Calculated properties

| compound | symmetry | case | theory | remark | result | expt. |
|---|---|---|---|---|---|---|
| Ru3Si2B2 | Cmmm | - | TM | - | formation energy per atom -0.3 eV per atom | - |
| ordered PtGe$_{0.5}$Sn$_{0.5}$ | Fdd2 | - | LDA | doubtful: it includes the strain energy of another functional's geometry | formation energy per atom -0.5 eV per atom | - |
| Na$_{3}$AlF$_{6}$ (trisodium hexafluoroaluminate) | I4/mmm | at 20 GPa | HSE06 | doubtful | hole effective mass m$_{h}$* harmonically averaged over directions 4.503 m0 | - |
| Ti$_{4}$InO$_{3}$ | P6$_{3}$/mmc | - | r2SCAN | - | volume 12 Å^3/atom | - |
| Pb$_{3}$Ge$_{3}$S$_{2}$Se$_{4}$ | P$\bar{3}$m1 | - | r2SCAN | - | volume 25 Å^3/atom | - |
| MgCo$_{2}$AsP | Fmm2 | I4mm order | r2SCAN+rVV10 | - | DOS near E$_{F}$ (about ±0.4 eV) 0.600 states/eV per atom | - |
| CuGaO$_{2}$ (copper gallium oxide) | C2 | C2 order | PBEsol | - | volume 11 Å^3/atom | CuGaO2 (R-3m): volume = 11.32 Å³/atom (diffraction) |
| CaLaCd | I4mm | - | HSE06 | - | calculated E$_{gap}$ 0.0 eV | - |
| C$_{6}$Cl$_{2}$N$_{2}$S$_{4}$ | P2$_{1}$/c | +2.4% biaxial strain in the (001) plane | r2SCAN+D3(BJ) | doubtful | hole effective mass m$_{h}$* harmonically averaged over directions 3.452 m0 | - |
| MnH₂ | Pbcn | on the lattice of MgH2 | PBEsol | - | magnetic moment per atom 1.2 μB per atom | - |
| In$_{4}$N$_{3}$P | Cm | - | N12 | - | volume 18 Å^3/atom | - |
| SrZnOTe | P6$_{3}$mc | - | PBEsol | - | static k value 12 | - |
| SrCaY4O8 | F-43m | -2.4% biaxial strain in the (001) plane, other dimensions held | r2SCAN | - | ⟨d$_{NN}$⟩ 2.255 Å; min. Sr–1NN distance 2.342 Å; distance from Sr to its farthest first-shell neighbor 2.342 Å | - |
| hexagonal zirconium monoxide | - | at 20 GPa | CHGNet 0.3.0 (machine-learned potential) | doubtful: it relaxed to a cell whose proportions differ from the given one's by over 8% | volume 12 Å^3/atom | ZrO (Fm-3m) at ambient pressure: volume = 12.33 Å³/atom (diffraction) |
| AgAlS$_{2}$ (silver aluminum disulfide) | R3m | - | HSE06 | - | calculated E$_{gap}$ 2.7 eV | AgAlS2 (I-42d): band gap = 3.13 eV (single crystal, room-temperature gap) |
| C$_{5}$H$_{3}$Cl$_{2}$HgI$_{2}$Bi | C2/c | - | r2SCAN+D3(BJ) | - | hole effective mass m$_{h}$* harmonically averaged over directions 2.996 m0 | - |
| Sr$_{2}$RhCoN | P4/mmm | - | r2SCAN | - | transverse acoustic velocity v$_{T}$ in polycrystalline form 2.581 km s⁻¹; Debye temperature from elastic constants 306.0 K | - |
| CN$_{6}$O | Pnma | at 1 GPa | r2SCANh | - | calculated direct band gap 4.587 eV; optical transition energy (median) 7.564 eV | - |
| TlHgNO$_{3}$Cl$_{2}$ | P6$_{3}$/mmc | - | r2SCAN | - | volume 20 Å^3/atom | - |
| γ-zirconium monohydride | - | +1.6% biaxial strain in the (001) plane, other dimensions held | LDA | - | wavenumber of the lowest-lying optical phonon at the Brillouin zone centre (negative if imaginary) 140.2 cm-1 | - |
| Y2Ni2O7 | Fd-3m | - | PET-OMAD-S (machine-learned potential) | - | volume 11 Å^3/atom | - |
| Ba$_{3}$Sc$_{2}$Bi$_{4}$ | C2/m | +0.75% biaxial strain in the (100) plane | PBEsol | doubtful: the gap is so narrow that the bands may be inverted | electron effective mass m* 0.69 m0 | - |
| Hf$_{4}$Pd$_{4}$BiSb$_{3}$ | Fmm2 | - | r2SCAN+rVV10 | - | DOS near E$_{F}$ (about ±0.4 eV) 0.620 states/eV per atom | - |
| orthorhombic BeSiN2 | Pna21 | -1.5% biaxial strain in the (010) plane | LDA | - | calculated direct band gap 5.162 eV | - |